{"compound": "Mg2HgZnSe4", "space_group": "I-42m", "method": "HSE", "calculated band gap [eV]": 2.09}
{"compound": "CeTmRu", "space_group": "Pnma", "method": "r²SCAN", "remark": "4f levels left out", "calculated band gap [eV]": 0.00}
{"compound": "Mn6CuGeN2", "space_group": "P4/mmm", "method": "r²SCAN", "calculated band gap [eV]": 0.00}
{"compound": "LaCu18Sc17O36", "space_group": "P-3m1", "method": "r²SCANh", "calculated band gap [eV]": 3.35}
{"compound": "RbBiCdTe3", "space_group": "Cmcm", "method": "HSE", "calculated band gap [eV]": 1.26}
{"compound": "Mg3(BO3)2", "space_group": "Pnnm", "method": "r²SCAN", "calculated band gap [eV]": 6.19}
{"compound": "FeZrSbO6", "space_group": "P312", "method": "HSE", "calculated band gap [eV]": 3.64}
{"compound": "Mg4Hg11CrS16", "space_group": "I-42m", "method": "HSE", "calculated band gap [eV]": 1.15}
{"compound": "Ti2NbTl", "space_group": "P4/mmm", "method": "r²SCAN", "calculated band gap [eV]": 0.00}
{"compound": "Cs2Te2", "space_group": "Pbam", "method": "DD-RSH-CAM with spin-orbit coupling", "calculated band gap [eV]": 2.38}
{"compound": "Ca4Bi2O9", "space_group": "P-3c1", "method": "G0W0 with spin-orbit coupling", "calculated band gap [eV]": 3.62}
{"compound": "LiGeAsTe", "space_group": "Pca21", "method": "HSE", "calculated band gap [eV]": 1.56}
{"compound": "Sc16SnGe15O56", "space_group": "R-3m", "method": "HSE", "calculated band gap [eV]": 5.53}
{"compound": "Ba8HgNi7F32", "space_group": "P1", "method": "r²SCAN+U", "calculated band gap [eV]": 3.91}
{"compound": "CoIn16Si15O48", "space_group": "P312", "method": "HSE", "calculated band gap [eV]": 2.41}
{"compound": "Gd7LuMo12O48", "space_group": "Cm", "method": "r²SCAN", "calculated band gap [eV]": 3.97}
{"compound": "MnGaF5", "space_group": "C2/c", "method": "HSE", "calculated band gap [eV]": 4.84}
{"compound": "olivine Mg2GeO4", "method": "HSE", "calculated band gap [eV]": 5.47, "measured": "Mg2GeO4 (spinel, Fd-3m): optical gap = 5.1 eV (film, spectroscopic ellipsometry)"}
{"compound": "Cd2SiS4", "space_group": "I-4", "method": "HSE", "calculated band gap [eV]": 3.07}
{"compound": "Ti4Sb2O11", "space_group": "C2/c", "method": "HSE", "calculated band gap [eV]": 3.44}
{"compound": "stannite-type Cu2CdGeTe4", "method": "r²SCAN+rVV10", "remark": "without spin-orbit coupling", "calculated band gap [eV]": 0.15}
{"compound": "Sm2AlGe3", "space_group": "Pnma", "method": "r²SCAN", "remark": "4f levels left out", "calculated band gap [eV]": 0.00}
{"compound": "InTe3", "space_group": "P21/m", "method": "HSE", "calculated band gap [eV]": 0.00}
{"compound": "Pb4Sn11MoTe16", "space_group": "I4/mmm", "method": "r²SCAN+rVV10", "calculated band gap [eV]": 0.00}
{"compound": "PdGa5", "space_group": "I4/mcm", "method": "GGA-PBEsol", "calculated band gap [eV]": 0.00, "measured": "band gap = 0 eV (a metal, no gap)"}
{"compound": "Ba4PtO6", "space_group": "R-3c", "method": "r²SCAN+rVV10", "calculated band gap [eV]": 2.19}
{"compound": "KSb2Se4", "space_group": "P-1", "method": "an optimally tuned hybrid with spin-orbit coupling", "calculated band gap [eV]": 1.77}
{"compound": "B8O", "space_group": "Cm", "method": "HSE", "calculated band gap [eV]": 3.15}
{"compound": "LaGeBO5", "space_group": "P31", "method": "r²SCAN", "calculated band gap [eV]": 4.87}
{"compound": "Ca4Al2Si2O11", "space_group": "C2", "method": "DD-RSH-CAM", "calculated band gap [eV]": 8.38}
{"compound": "AsSe2", "space_group": "C2", "method": "r²SCAN+rVV10", "calculated band gap [eV]": 1.26}
{"compound": "TlTiSbO6", "space_group": "P312", "method": "HSE", "calculated band gap [eV]": 2.98}